DFT results

- Bi1 Lu1 O3(11-20) surface (space group R3c), 11.8 Å thin film: DFT-PBEsol computed smallest direct gap 2.479 eV
- Ca2 Hf1 O4(100) surface (space group Pbam), 14.2 Å thin film: HISS computed smallest direct gap 4.309 eV
- MgHgS2 (space group Cm), (010) surface, 3.8 Å film: DFT-HSE06 computed smallest direct gap 3.095 eV
- Nb1 O4 Sc1(110) surface (space group C2/m), 11.1 Å thin film: HSE12s computed smallest direct gap 5.461 eV [experiment: bulk Nb1 O4 Sc1 (monoclinic wolframite-type, P2/c): band gap 4.8 eV (powder, UV-vis diffuse reflectance)]
- Pt2 S2 Se4 Sn1 (space group C2/m), two-dimensional structure, layer number N = 1: TM computed smallest direct gap 1.886 eV
- CdZnS2 (space group Pmn21): N12-SX computed smallest direct gap 2.710 eV
- ordered Hf0.25Zr0.75S2 (space group R-3m), two-dimensional structure, layer count 2: HSE12 computed smallest direct gap 2.151 eV
- K1 O2 Y1(11-20) surface (space group P63/mmc), 3.4 Å thin film: DFT-HSE06 computed smallest direct gap 3.696 eV
- Ga1 O4 V1(001) surface (space group C2/m), 12.4 Å thin film: DFT-r2SCAN computed smallest direct gap 2.450 eV
- RbNaCdO2 (space group C2/c), (001) surface, 7.2 Å film: DFT-PBEsol computed smallest direct gap 1.381 eV
- ZrO2, (110) film, about 7 Å thick: HSE12s computed smallest direct gap 5.548 eV
- Al1 O4 W1(001) surface (space group P21/c), 10.0 Å thin film: DFT-HSE06 (remark: doubtful) computed smallest direct gap 0.358 eV